vdW-DF-cx run on rhombohedral AlInMgO4 (R3m, No. 160) finished: formation energy from the elements = -2.55 eV per atom
DFT-LDA run on trigonal GaCdCrF6 (P312, No. 149) (remark: doubtful: it relaxed to a cell whose proportions differ from the given one's by over 8%) finished: formation energy from the elements = -2.33 eV per atom
hybrid DFT (HSE06) run on cubic boron phosphide, -1.2% axial strain in the [001] direction finished: theoretical direct gap E_g,dir = 4.207 eV; vs measured: BP (F-43m): smallest direct gap = 4.25 eV (film, photo- and electroreflectance)
DFT (r2SCAN) run on monoclinic ordered Si0.4Ge0.6 (C2/m, No. 12) finished: atomic volume = 21.6 Å³ per atom
DFT (r2SCAN) run on orthorhombic SnCd4Te5 (Immm, No. 71), in the unit cell of Pb4SnTe5 (remark: without LO-TO splitting) finished: ω_max(Γ) = 100 cm^-1
DFT (PBEsol) run on rhombohedral AlZr2N (R-3m, No. 166) finished: density of states within about 0.2 eV of the Fermi energy = 0.371 states/eV per atom, average Fermi velocity = 4.530 10⁵ m/s, G_Hill = 84.62 GPa, polycrystalline Young's modulus (Hill) = 212.9 GPa, C11 = 287.4 GPa, C12 = 65.91 GPa
r²SCAN+D3(BJ) run on rhombohedral AlNaSbH (R3m, No. 160) finished: theoretical bandgap energy = 1.64 eV
DFT (PBEsol) run on tetragonal AuCs5O2S (P4/mmm, No. 123) finished: atomic volume = 35.6 Å³ per atom
DFT (PBEsol) run on orthorhombic Au3AsS4 (Pmn21, No. 31) finished: theoretical bandgap energy = 0.20 eV
DFT-LDA run on hexagonal ZnTe (zinc telluride) (P63/mmc, No. 194) finished: atomic volume = 22.0 Å³ per atom; vs measured: ZnTe (F-43m): volume = 28.22 Å³/atom (diffraction)
DFT (r2SCAN) run on MgP2O6 (C2/m) finished: average P-site bond length (5 nearest neighbors) = 1.663 Å
SevenNet-0+D3(BJ) (machine-learned potential) run on monoclinic BiSb3STe5 (Pm, No. 6), +1.2% axial strain in the [001] direction finished: atomic volume = 30.8 Å³ per atom
hybrid DFT (HSE06) run on tetragonal BiZr2 (I4/mmm, No. 139) finished: formation energy from the elements = -0.45 eV per atom
DFT-LDA run on hexagonal InIrNb (P-62m, No. 189) finished: density of states within about 0.2 eV of the Fermi energy = 0.434 states/eV per atom
DFT (r2SCAN) run on rhombohedral Y2NS (R3m, No. 160) finished: atomic volume = 17.9 Å³ per atom
PET-OMAD-S (machine-learned potential) run on Y2Sc2CSn2 (I4/mmm) finished: frequency of the lowest Γ-point optical mode (negative values denote imaginary frequencies) = 84.91 cm^-1
LAK run on Co4Si3Ge5 (P-43m) finished: density of states within about 0.4 eV of the Fermi energy = 0.374 states/eV per atom
DFT (r2SCAN) run on tetragonal SnAu2BeS4 (I-4, No. 82) finished: atomic volume = 20.8 Å³ per atom
HSE12 run on tetragonal InSc2YN (P4/mmm, No. 123), uniaxially strained by +1.5% along [110], zero transverse strain finished: frequency of the lowest Γ-point optical mode (negative values denote imaginary frequencies) = 113.1 cm^-1
DFT (r2SCAN) run on hexagonal ReZrSi (P-62m, No. 189) finished: density of states within about 0.2 eV of the Fermi energy = 0.266 states/eV per atom
PET-OMat-S (machine-learned potential) run on Ti3InB (Pm-3m) finished: incompressibility = 125 GPa
DFT (r2SCAN) run on monoclinic Zr3HfLa4Ge4 (C2/m, No. 12) finished: atomic volume = 25.4 Å³ per atom
MACE-MPA-0 (machine-learned potential) run on hexagonal PdRuNb (P63/mmc, No. 194) finished: formation energy from the elements = -0.18 eV per atom
MS1 run on rhombohedral SnBaS3 (R-3c, No. 167) finished: theoretical bandgap energy = 0.43 eV
DFT-LDA run on monoclinic InTl2Rb3O6 (C2/m, No. 12) finished: conduction-band effective mass = 0.26 m_e
hybrid DFT (HSE06) run on Ir2PdZn3 (Cmmm) (remark: without LO-TO splitting) finished: ω_max(Γ) = 231 cm^-1
PET-MAD-S 1.6 (machine-learned potential) run on rhombohedral Li2CsP (R-3m, No. 166) finished: G_Hill = 14.77 GPa, polycrystalline Young's modulus (Hill) = 36.27 GPa, C11 = 70.10 GPa, C12 = 11.20 GPa, C13 = 2.41 GPa, C33 = 38.69 GPa
sX-LDA run on cubic PbTe2 (Pa-3, No. 205) finished: theoretical bandgap energy = 0.27 eV
MACE-MPA-0+D3(BJ) (machine-learned potential) run on monoclinic POFCl2 (P21/c, No. 14) (remark: without LO-TO splitting) finished: ω_max(Γ) = 1242 cm^-1
SevenNet-l3i5 (machine-learned potential) run on trigonal Sc2MgGeO6 (P-3m1, No. 164), +1.6% (0001) biaxial strain finished: E_strained − E_unstrained = 4.240 meV atom⁻¹, mean in-plane normal stress in the tension-positive convention = 3.307 GPa
DFT (r2SCAN) run on FrRb2Ag3As2 (R-3m) finished: atomic volume = 31.3 Å³ per atom
hybrid DFT (HSE06) run on rhombohedral IrLiAs2O6 (R3, No. 146) (remark: doubtful: it relaxed to a cell whose proportions differ from the given one's by over 8%) finished: harmonic mean of the directional hole effective masses = 3.515 m_e, G_Hill = 22.75 GPa, polycrystalline Young's modulus (Hill) = 56.20 GPa, C11 = 200.8 GPa, C12 = 80.79 GPa, C13 = 2.56 GPa